formula	space group	case	functional	emission energy E_em of Mn²⁺ [eV]
orthorhombic tricalcium disilicate (Ca3Si2O7)	Ima2	-	a hybrid's calculation of manganese's light (HSE06 ΔSCF on r²SCAN+U's structure, scaled to measurement)	2.17
cubic magnesium fluorozirconate (MgZrF6)	Fm-3m	ion: Mn2+	a hybrid's calculation of manganese's light (HSE06 ΔSCF on r²SCAN+U's structure, scaled to measurement)	2.17
orthorhombic GaMgO4Y	Pnma	ion: Mn2+	a hybrid's calculation of manganese's light (HSE06 ΔSCF on r²SCAN+U's structure, scaled to measurement)	1.62
CaHfTeO6	P312	-	a hybrid's calculation of manganese's light (HSE06 ΔSCF on r²SCAN+U's structure, scaled to measurement)	2.46